First-principles data

| formula | symmetry | system | lab value | theory | remark | result |
|---|---|---|---|---|---|---|
| copper indium gallium telluride Cu3InGa2Te6 | Cm | - | - | PBEsol | - | density of states N(E) averaged over approximately E_F ± 0.4 eV 0.182 states/eV per atom; shear modulus (VRH average) 19.21 GPa; Young's modulus (Voigt–Reuss–Hill average) 51.38 GPa; frequency of the highest optical mode at Γ in the computed cell 224.9 cm⁻¹; ΔE_mix vs. R3m CuGaTe2 and R3m CuInTe2 0.049 meV per atom; isotropic Poisson ratio (VRH) 0.338 |
| Nb2O5 (diniobium pentoxide) | Ama2 | - | Nb2O5 (phase not stated): band gap 3.4 eV (approximate) | HSE03 | - | computed band-gap energy 4.2 eV |
| PtIn2 | Fm-3m | +1.5% shear strain between [110] and [001] | - | SevenNet-l3i5 (machine-learned potential) | - | frequency of the lowest Γ-point optical mode (negative values denote imaginary frequencies) 111.9 cm⁻¹ |
| FeRh3Al2 | P4/mmm | +3% uniaxial strain along [100], other dimensions held | - | optPBE-vdW | - | total magnetic moment per atom 0.7 Bohr magnetons per atom |
| TiGeO4 | P2_12_12 | - | - | DD-RSH-CAM | - | computed band-gap energy 5.0 eV |
| ordered Si0.5Sn0.5 | Imm2 | -4.5% uniaxial deformation along [001] | - | SCAN+rVV10 | - | average volume per atom 28 Å^3/atom |
| Pd4Al7In | P-43m | - | - | PET-OMAD-S (machine-learned potential) | - | bulk modulus 114 GPa |
| BSe (boron monoselenide) | R-3m | pressurized to 0.5 GPa | - | N12 | - | computed band-gap energy 1.7 eV |
| Ir2BiSbP2 | P21 | - | - | r²SCAN | - | formation energy from the elements -0.5 eV atom⁻¹ |
| NO2 (nitrogen(IV) oxide) | Im-3 | pressurized to 4 GPa | NO2 (Im-3) at ambient pressure: highest zone-centre phonon 1724 cm⁻¹ (Raman) | rVV10 | without LO-TO splitting | ω_max(Γ) 1707 cm⁻¹ |
| LaYCN2O2 | P3m1 | pressurized to 5 GPa | - | r²SCAN | - | frequency of the lowest Γ-point optical mode (negative values denote imaginary frequencies) 102.8 cm⁻¹ |
| Pb3Sc4O9 | R-3 | - | - | MACE-MPA-0 (machine-learned potential) | - | frequency of the lowest Γ-point optical mode (negative values denote imaginary frequencies) -133.6 cm⁻¹ |